{"formula": "CsKPH5", "sg": "Cm", "xc": "GGA-PBEsol", "formation energy from the elements [eV atom⁻¹]": -0.1}
{"formula": "WC", "sg": "P4/nmm", "case": "+2.25% biaxial strain in the (100) plane", "measured": "unstrained WC (P-6m2): volume 10.38 Å³/atom (diffraction)", "xc": "GGA-PBEsol", "volume per atom [A^3/atom]": 11}
{"formula": "PbPtN", "sg": "P42/mmc", "xc": "GGA-PBEsol", "formation energy from the elements [eV atom⁻¹]": 0.3}
{"formula": "Ge6Se5Te", "sg": "C2/m", "case": "at p = 2 GPa", "xc": "GGA-PBEsol", "volume per atom [A^3/atom]": 21}
{"formula": "In2AlGaP2As2", "sg": "P1", "xc": "rMS-RPBEl", "computed Eg [eV]": 0.9}
{"formula": "La2Ni4ZnGa3", "sg": "P-4m2", "case": "uniaxial strain ε = -2.4% along [110]", "xc": "r²SCAN", "strain averaged over the two transverse directions [%]": 1.216}
{"formula": "ScIn2Al2N5", "sg": "R3m", "xc": "r²SCAN", "formation energy from the elements [eV atom⁻¹]": -1.0}
{"formula": "Ni3Pt9Al4", "sg": "Amm2", "xc": "r²SCAN", "computed Eg [eV]": 0.0}
{"formula": "SrGaSiH", "sg": "P3m1", "measured": "volume 19.00 Å³/atom (diffraction)", "xc": "MS2", "volume per atom [A^3/atom]": 19}
{"formula": "VRu4Ge3", "sg": "I4/mmm", "xc": "PET-OMat-S (machine-learned potential)", "compression modulus [GPa]": 213}
{"formula": "Mo3Al2C", "sg": "P4132", "case": "+1.5% biaxial strain in the (110) plane", "xc": "PET-MAD-S 1.6 (machine-learned potential)", "energy relative to the unstrained structure [meV atom⁻¹]": 7.879, "mean in-plane normal stress in the tension-positive convention [GPa]": 6.111}
{"formula": "Mn2FeCo", "sg": "Imm2", "xc": "GGA-PBEsol", "remark": "without LO-TO splitting", "top zone-centre optical mode [cm⁻¹]": 322}